Simulation summary

Measurements on MgTe (P63mc) find a band gap of 3.49 eV (β, wurtzite, direct). We ran B3LYP on wurtzite MgTe (P63mc) and found that its calculated Eg^dir is 3.755 eV. We ran mTASK on ordered In₀.₈Al₀.₂N (Imm2) and found that its calculated band-gap energy is 0.81 eV. We ran MACE-MPA-0 (machine-learned potential) on Zn₂AgSc (F4̄3m) and found that its ΔHf is -0.26 eV/atom. In the lab, unstrained WSe2 (P63/mmc) shows a highest zone-centre phonon of 310 cm⁻¹ (resonant Raman scattering). When 2H-WSe₂ (P6₃/mmc) (applied [11̄00]–[112̄0] shear of +2.25%) is calculated with rVV10 (remark: without LO-TO splitting), the top zone-centre optical mode is 290 cm^-1.